## Bi2Te3 [R-3m], sheet, 1 layer
LDA results
remark: doubtful: it includes the strain energy of another functional's geometry
energy of formation: -0.13 eV per atom

## rucklidgeite (PbBi2Te4) [R-3m], atomically thin sheet, 1 layer
r2SCAN+rVV10 results
cleavage energy: 0.29 J/m²

## BaNbSbO6 [P312]
PBE results
density: 5.096 g/cm³
mean distance to the nearest neighbour: 2.094 Å
lattice constant a: 5.417 Å
lattice constant c: 5.744 Å
mean distance from Sb to its 6 nearest neighbours: 2.018 Å
mean distance from Nb to its 6 nearest neighbours: 2.011 Å

## Tc [Fm-3m], (001) surface, 7.7 Å film
PBE results
mean distance to the nearest neighbour: 2.636 Å
distance between the film's outermost nuclei: 5.587 Å
shortest distance between two atoms: 2.636 Å

## copper monoxide(101) surface [P42/mmc], 7.7 Å film
PW91 results
density of states within about 0.2 eV of the Fermi level: 0.719 states/eV per atom

## CSi7 [Amm2]
r2SCAN results
lattice constant a: 3.645 Å
lattice constant b: 7.356 Å
lattice constant c: 10.39 Å

## ordered Zn0.75Hg0.25Te [P-43m]
MACE-MPA-0 (machine-learned potential) results
volume: 31.5 Å³ per atom

## AgCuIn4 [I422], neutral antisite Ag on the Cu sublattice (AgCu), 24-atom cell, from the pure elements
r2SCAN+SOC results
remark: doubtful: it includes the strain energy of another functional's geometry
defect formation energy: -0.17 eV

## Ga5N4As [Cm]
PET-MAD-S 1.6 (machine-learned potential) results
energy of formation: -0.44 eV per atom

## delafossite EuCuO2(11-20) surface, 3.7 Å film
PBE results
remark: doubtful
density of states within about 0.2 eV of the Fermi level: 0.905 states/eV per atom
spin polarisation near the Fermi level: 100 %

## GeSi8C3 [P3m1], neutral Si vacancy (site 3 of 8), 36-atom cell
PBE+D3(BJ) results
density of states within about 0.4 eV of the Fermi level: 0.178 states/eV per atom

## Si5C3Ge2 [Cm], Ga dopant on a Si site (GaSi) (site 5 of 5), 6.67% Ga
r2SCAN results
lattice constant a: 11.66 Å
lattice constant b: 3.224 Å
lattice constant c: 8.477 Å
change in volume per atom: -0.545 %

## TiPtSe3Te, sheet
r2SCAN results
remark: doubtful
density of states within about 0.4 eV of the Fermi level: 0.190 states/eV per atom

## CaZn5 [P6/mmm]
PBEsol results
volume: 16.8 Å³ per atom

## ordered GaTe0.5Se0.5 [R3m], atomically thin sheet, 2 layers
PBEsol+D3 results
remark: doubtful
electron affinity: 4.55 eV

## L12 Fe3Ni(111) surface, 8.0 Å film
PBEsol results
remark: doubtful
density of states within about 0.2 eV of the Fermi level: 1.146 states/eV per atom
spin polarisation near the Fermi level: -60.74 %
largest spin moment on one atom: 2.714 μB

## ruthenium diboride [Pmmn]
PBEsol results
volume: 8.8 Å³ per atom
expt.: volume 8.97 Å³/atom (diffraction)

## Hf2Zr2N3 [R3m]
PBE results
volume: 13.6 Å³ per atom

## ordered VTa0.5Nb0.5As2Br2, atomically thin sheet
HSE06 results
largest spin moment on one atom: 1.683 μB

## cubic boron monoarsenide
PBEsol results
shear modulus (Hill average): 127.9 GPa
Young's modulus (Hill average): 294.5 GPa
elastic constant C11: 277.0 GPa
elastic constant C12: 72.90 GPa
elastic constant C44: 148.7 GPa
Poisson's ratio (Hill average): 0.152
expt.: shear modulus 128 GPa (zincblende, single crystal, averaged), Young's modulus 388 GPa (cubic, single crystal), C11 285 GPa (zinc blende, single crystal, surface acoustic waves and picosecond ultrasonics), C12 79.5 GPa (cubic, single crystal, 298 K), C44 149 GPa (cubic, single crystal, 298 K), Poisson's ratio 0.22 (cubic)

## SnGe3O8 [P2]
AM05 results
calculated widest gap near the Fermi level: 1.747 eV
calculated gap between filled and empty levels: 1.747 eV

## SrAuSi3 [I4mm], Cd substituting for Au, under +0.75% of biaxial strain in the (001) plane (on the ordered crystal's own axes), 1 in 9
optB86b-vdW results
remark: doubtful: it includes the strain energy of another functional's geometry
substitution energy: 1.39 eV

## aluminium orthophosphate(001) surface [P21], 4.5 Å film
PBE results
calculated smallest direct gap: 5.537 eV

## marcasite-type osmium diphosphide(010) surface [Pnnm], 14.7 Å film
HSE06 results
calculated band gap: 1.24 eV
expt.: bulk OsP2 (Pnnm): optical gap 1.2 eV (ceramic, 298 K, diffuse reflectance)